Computed values

Crystal; Symmetry; System; Theory; Remark; Result; expt.
zirconium tin oxide Zr3SnO8; P-43m, No. 215; point defect Ga(Sn), site fraction 1/4; r2SCAN; -; "a 5.119 angstrom; average bond length at the dopant site (4 nearest neighbors) 1.872 angstrom; atomic volume change ΔΩ/Ω0 -0.547 %"; -
CoPtNi3 intermetallic; I4mm, No. 107; (110) slab, 3.6 Å thin film; HISS; -; net spin moment 1.0 μB per atom; -
ilmenite-type NbLiO3; R-3, No. 148; point defect Gd(Nb), site fraction 1/8; SOGGA; -; "total magnetization of the cell 7 Bohr magnetons; maximum site-projected spin moment 6.767 Bohr magnetons"; -
LaIr2CoAl4 intermetallic; R-3m, No. 166; point defect Rh(Ir), site fraction 1/8; r2SCAN-L; -; density of states within about 0.4 eV of the Fermi energy 0.432 states/eV per atom; -
In2Al5GaTe4S4; Cm; -; r2SCAN+D4; doubtful: it includes the strain energy of another functional's geometry; heat of formation -0.6 eV per atom; -
MnRbCl2Br; I4/mcm, No. 140; point defect Vac(Br)^0, calculated in a cell of 30 atoms; r2SCAN; doubtful; "total magnetization of the cell 0.001 Bohr magnetons; maximum site-projected spin moment 4.392 Bohr magnetons"; -
chromium manganese telluride Cr3Mn3Te8; R-3m, No. 166; -; PBEsol+DMFT; -; "largest persistent d-electron local moment in the paramagnet 4.136 Bohr magnetons; maximum instantaneous local moment of a d shell 4.204 Bohr magnetons"; -
ZrBrCl; -; neutral Cl-on-Br antisite in a sheet, 36-atom cell; HSE06; doubtful; E_vac − E_VBM 4.3 eV; -
Cs2ZrCl6; Fm-3m; -; r2SCAN; -; "calculated widest DOS gap near the Fermi level EF 4.104 eV; calculated energy gap between occupied and unoccupied states 4.104 eV"; Cs2ZrCl6 (Fm-3m): optical gap 4.77 eV (nanostructure, UV-visible absorption onset)
AgCu3 intermetallic; P4/nmm, No. 129; (100) slab, 4.1 Å thin film; EAM (force field); -; surface energy per unit area 1.3 J m-2; -
MoW2Ge2Si4; I4mm, No. 107; -; r2SCAN+SOC; doubtful: it includes the strain energy of another functional's geometry; heat of formation -0.2 eV per atom; -
yttrium indium oxide Y6In3O2; I4/mmm, No. 139; (101) slab, 13.7 Å thin film; HSE06; -; calculated band-gap energy 0.0 eV; -
orthorhombic TlO4Cl; Pnma; (001) surface, 11.2 Å film; HSEsol+SOC; -; E_vac − E_CBM 2.6 eV; -
LaYBi intermetallic; P4/nmm, No. 129; (100) slab, 4.6 Å thin film; HSE06; -; density of states within about 0.2 eV of the Fermi energy 1.038 states/eV per atom; -
MnAu2Ag intermetallic; I-4m2, No. 119; (100) slab, 4.0 Å thin film; LDA; doubtful; "density of states within about 0.2 eV of the Fermi energy 0.503 states/eV per atom; spin polarization near EF -41.53 %"; -
B20 NiSi; P213; Mg substituting for Ni, 1 in 16; LDA; -; density of states within about 0.4 eV of the Fermi energy 0.406 states/eV per atom; -
Nb3Mo2Ru; Cmmm; (010) surface, 6.7 Å film; r2SCAN+SOC; doubtful: it includes the strain energy of another functional's geometry; surface energy per unit area 2.7 J m-2; -
yttrium antimonide Y2Sb; I4/mmm, No. 139; -; HSE06; -; density of states within about 0.4 eV of the Fermi energy 0.866 states/eV per atom; -
Hf4Mn; I4/m; (110) surface, 10.9 Å film; r2SCAN; -; "average nearest-neighbor distance 2.675 angstrom; extent of the slab's atomic coordinates along the surface normal 9.051 angstrom; minimum distance between any two atoms 2.541 angstrom"; -
ScPtAl; Pnma; -; PBEsol; -; "density of states within about 0.4 eV of the Fermi energy 0.526 states/eV per atom; VRH shear modulus G 35.21 GPa; Hill-averaged Young's modulus 97.15 GPa; Hill-averaged Poisson ratio 0.380; longitudinal sound velocity vl (polycrystalline) 4.591 km s⁻¹; polycrystalline transverse sound velocity 2.022 km s⁻¹"; -
TaNbW2Co12 intermetallic; Fmm2, No. 42; -; HSE06; -; net spin moment 0.8 μB per atom; -
zirconium germanide ZrGe; Cmcm, No. 63; -; HSE06; doubtful: it includes the strain energy of another functional's geometry; heat of formation -0.9 eV per atom; -
BaCa7Pb16 intermetallic; Pm, No. 6; -; HISS; -; calculated band-gap energy 0.0 eV; -
francium platinum iodide Fr2PtI6; -; (111)-oriented film, ca. 13 Å thick, in the ordered crystal's own setting, outermost Fr sites occupied by Rb; PBEsol; -; "average nearest-neighbor distance 2.940 angstrom; vertical distance between the top and bottom atoms 9.653 angstrom; substituent–host nearest-neighbor distance in the film 3.724 angstrom"; -
ScInGaCrO6; R3; -; PBEsol; -; heat of formation -2.2 eV per atom; -
platinum tin sulfide PtSnS; Pca21, No. 29; (100) slab, 6.1 Å thin film; MS0; -; E_vac − E_VBM 5.6 eV; -
CsCoS2; Immm; Cl substituting for S (site 1 of 2), 1 in 16; r2SCAN; -; "density of states within about 0.4 eV of the Fermi energy 0.364 states/eV per atom; spin polarization near EF 34.26 %; total magnetization of the cell 30.37 Bohr magnetons; maximum site-projected spin moment 2.554 Bohr magnetons"; -
YbMgSn intermetallic; P-62m, No. 189; (10-10) slab, 13.0 Å thin film; r2SCAN; -; WF 3.1 eV; -
TaNbCu2Al2; Amm2; neutral Nb vacancy, 36-atom cell; HSE06; doubtful: the average over energy may be far from the value at the Fermi level itself, and can even change the other way; density of states within about 0.4 eV of the Fermi energy 0.405 states/eV per atom; -
Cd8Se5Te3; P3m1, No. 156; point defect Vac(Te)^0 (site 1 of 3), pure-element reservoirs, 48-atom supercell; MACE-MPA-0+D3(BJ) (machine-learned potential); -; E_form 2.2 eV; -
TiAl; Pmma; (010) surface, 9.7 Å film; r2SCAN+D3(BJ)-ATM; -; WF 4.0 eV; -
HfZr5GaSb2; Amm2; -; HISS; -; average volume per atom 22 Å³/atom; -